Simulation summary

crystal, symmetry, case, expt., method, volume [Å³ per atom]
ordered In0.5Ga0.5S, No. 23, -, -, SevenNet-0 (machine-learned potential), 23.9
ordered Cd0.5Zn0.5S, No. 115, -, -, PBEsol, 21.9
InNaO, No. 123, -, -, MACE-MPA-0 (machine-learned potential), 16.7
Fe3Co, No. 65, -1.5% uniaxial deformation along [001], -, SevenNet-l3i5 (machine-learned potential), 11.2
WS3, Pm-3m, -, -, GFN1-xTB (tight binding), 25.4
ordered InP0.375As0.625, No. 6, -, -, GFN1-xTB (tight binding), 27.5
Mg4GeSiO8, No. 156, (0001)-plane biaxial strain: +3%, -, LDA, 11.0
GeSb2S4, No. 119, -, -, PET-MAD-S 1.6 (machine-learned potential), 23.2
LaRu4P12, Im-3, -, -, PET-OMAD-S (machine-learned potential), 15.3
Heusler Ni2MnIn, -, -, volume = 14.01 Å³/atom (diffraction), r2SCAN, 13.7
Li, Fm-3m, -, volume = 21.35 Å³/atom (diffraction), revPBE, 21.1
NiAl7, C2/m, -, -, r2SCAN, 14.9
Pd3Bi2Se2, C2/m, +3% biaxial strain in the (010) plane, -, PBE, 23.7
PbCdS2, No. 156, -, -, r2SCAN, 30.0
Ru3Rh2Al5, P4/mmm, +2% biaxial strain in the (100) plane, -, SevenNet-0 (machine-learned potential), 13.8
hafnium disilicide (HfSi2), No. 139, -, HfSi2 (Cmcm): volume = 16.23 Å³/atom (diffraction), MACE-MPA-0 (machine-learned potential), 16.1